CuTiSb in P6₃/mmc
functional: PBEsol
enthalpy of formation: -0.17 eV/atom

lanthanum ditelluride in Pma2, (100) surface plane, 20.3 Å film
functional: BLYP
remark: doubtful: it includes the strain energy of another functional's geometry
surface energy per unit area: 0.32 J/m^2

SiGe3O8 in P3
functional: PBE
volume: 17.7 A^3/atom

corundum-type In2O3 in R-3c, (10-11) surface, 9.2 Å film
functional: PBE
surface energy per unit area: 1.32 J/m^2

CuAu-ordered Ga₂SbAs in P-4m2
functional: PET-OMat-S (machine-learned potential)
volume: 26.9 A^3/atom

MnAlGe, (001) film, about 12 Å thick
functional: PBE
net spin moment: 0.72 μ_B/atom

VNb₄TaN₆ in P-6
functional: LDA
enthalpy of formation: -1.52 eV/atom

Mg2PCl in P3m1, (11-20) surface, 9.9 Å film
functional: HSE06@PBE
calculated band gap E_g: 2.28 eV

Al₄RuMo in Cmmm
functional: PET-OMAD-S (machine-learned potential)
bulk modulus B: 149 GPa

NbSeTe in P-3m1, freestanding sheet, 5 layers
functional: PBE+D3(BJ)
density of states N(E) averaged over approximately E_F ± 0.2 eV: 1.000 states/eV per atom

GeSiO₄ in P-42₁m, (100) surface plane, 8.6 Å film
functional: PBEsol
electron affinity (EA): 5.45 eV

GaInSb₂ in P3m1
functional: PET-OMat-S+D3(BJ) (machine-learned potential)
volume: 32.0 A^3/atom

hcp lithium
functional: PBE
density of states N(E) averaged over approximately E_F ± 0.4 eV: 0.476 states/eV per atom
unscreened plasma energy averaged over polarisation directions: 6.523 eV
intraband plasma frequency ω_p (E ∥ ab): 6.476 eV
intraband plasma frequency ω_p (E ∥ c): 6.616 eV
(ρλ)_avg over directions: 9.578 10⁻¹⁶ Ω m²
basal-plane resistivity scaling figure of merit (ρ_0λ): 9.588 10⁻¹⁶ Ω m²
measured: Li (Im-3m): plasma energy = 6.4 eV (Drude fit to optical data), plasma energy = 6.4 eV (by fitting optical data)

AgCu, (001) film, about 9 Å thick, with Ir for the outermost Ag
functional: LDA
remark: doubtful: the average over energy may be far from the value at the Fermi level itself, and can even change the other way
density of states N(E) averaged over approximately E_F ± 0.2 eV: 0.674 states/eV per atom

iron(II) sulfide, iron-site gold (AuFe) in a sheet, 25% Au
functional: PBE
density of states N(E) averaged over approximately E_F ± 0.4 eV: 0.835 states/eV per atom

NbTaHfC₃ in Imm2, (010) surface plane, 9.0 Å film
functional: r2SCAN
work function: 3.41 eV